| Crystal | Space group | Functional | Result | measured |
|---|---|---|---|---|
| LiBiF6 (lithium hexafluorobismuthate) | P312 | PET-MAD-S 1.6 (machine-learned potential) | elastic constant C44 19.20 GPa; Hill-averaged Poisson ratio 0.178; vL (polycrystal) 3.222 km/s; vt (polycrystal) 2.016 km/s; θD from the mean sound velocity 281.4 K | - |
| In2Ga2Sb3As | P3m1 | PET-MAD-S 1.6 (machine-learned potential) | elastic constant C44 21.00 GPa; Hill-averaged Poisson ratio 0.279; HV (empirical estimate) 3.679 GPa; vL (polycrystal) 3.795 km/s; vt (polycrystal) 2.100 km/s; θD from the mean sound velocity 223.2 K | - |
| Ca4ZnIn | P4/mmm | PET-MAD-S 1.6 (machine-learned potential) | elastic constant C44 21.05 GPa; Hill-averaged Poisson ratio 0.220; vL (polycrystal) 4.020 km/s; vt (polycrystal) 2.409 km/s; θD from the mean sound velocity 250.5 K | - |
| TeO3 | R-3c | PET-OMAD-S (machine-learned potential) | elastic constant C44 137.2 GPa; Hill-averaged Poisson ratio 0.146; vL (polycrystal) 5.768 km/s; vt (polycrystal) 3.712 km/s; θD from the mean sound velocity 526.7 K | - |
| Mg3PtAu2 | P4/mmm | MACE-MPA-0 (machine-learned potential) | elastic constant C44 53.99 GPa; Hill-averaged Poisson ratio 0.367 | - |
| HfNbInC | P-3m1 | SevenNet-l3i5 (machine-learned potential) | elastic constant C44 49.84 GPa; Hill-averaged Poisson ratio 0.316; vL (polycrystal) 4.577 km/s; vt (polycrystal) 2.373 km/s; θD from the mean sound velocity 307.6 K | - |
| SrRuTeO6 | P312 | BEEF-vdW | elastic constant C44 36.04 GPa; highest spin moment of any atom 1.473 μB; Hill-averaged Poisson ratio 0.298; vL (polycrystal) 5.349 km/s; vt (polycrystal) 2.870 km/s; θD from the mean sound velocity 388.9 K | - |
| HgZn3SeTe3 | R3m | Stillinger-Weber (force field) | elastic constant C44 20.50 GPa; Hill-averaged Poisson ratio 0.335; vL (polycrystal) 3.574 km/s; vt (polycrystal) 1.782 km/s; θD from the mean sound velocity 195.9 K | - |
| Y2In2AlN5 | R-3m | MACE-MPA-0 (machine-learned potential) | elastic constant C44 81.70 GPa; Hill-averaged Poisson ratio 0.299; vL (polycrystal) 6.356 km/s; vt (polycrystal) 3.402 km/s; θD from the mean sound velocity 483.9 K | - |
| CaSO4 (calcium sulphate) | I4_1/amd | PET-OMAD-S (machine-learned potential) | elastic constant C44 40.85 GPa; Hill-averaged Poisson ratio 0.309; vL (polycrystal) 6.248 km/s; vt (polycrystal) 3.284 km/s; θD from the mean sound velocity 473.8 K | CaSO4 (Cmcm): Poisson's ratio = 0.273 (295 K, Voigt-Reuss-Hill average of measured elastic constants); CaSO4 (anhydrite, Cmcm): longitudinal speed of sound = 6.01 km/s (isotropic polycrystal average), transverse speed of sound = 3.4 km/s |
| Ni5Al4Si | P4/mmm | SevenNet-0 (machine-learned potential) | elastic constant C44 69.74 GPa; Hill-averaged Poisson ratio 0.414 | - |
| Ga5AlAs2Sb4 | P3m1 | DFT-PBEsol | elastic constant C44 28.40 GPa; Hill-averaged Poisson ratio 0.262; HV (empirical estimate) 4.779 GPa; vL (polycrystal) 4.323 km/s; vt (polycrystal) 2.456 km/s; θD from the mean sound velocity 272.0 K | - |
| AgCu2SbTe4 | I-42m | PET-MAD-S 1.6 (machine-learned potential) | elastic constant C44 10.14 GPa; Hill-averaged Poisson ratio 0.403; vL (polycrystal) 3.103 km/s; vt (polycrystal) 1.251 km/s; θD from the mean sound velocity 136.1 K | - |
| MgVRu2 | P4/mmm | PET-OMat-S (machine-learned potential) | elastic constant C44 73.41 GPa; Hill-averaged Poisson ratio 0.280; vL (polycrystal) 5.732 km/s; vt (polycrystal) 3.169 km/s; θD from the mean sound velocity 432.5 K | - |
| Na3HF2 | P-3m1 | PET-MAD-S 1.6 (machine-learned potential) | elastic constant C44 31.38 GPa; Hill-averaged Poisson ratio 0.189; vL (polycrystal) 5.681 km/s; vt (polycrystal) 3.519 km/s; θD from the mean sound velocity 497.8 K | - |
| RuCu | P4mm | PET-OMat-S (machine-learned potential) | elastic constant C44 125.0 GPa; Hill-averaged Poisson ratio 0.305; vL (polycrystal) 5.386 km/s; vt (polycrystal) 2.850 km/s; θD from the mean sound velocity 403.1 K | - |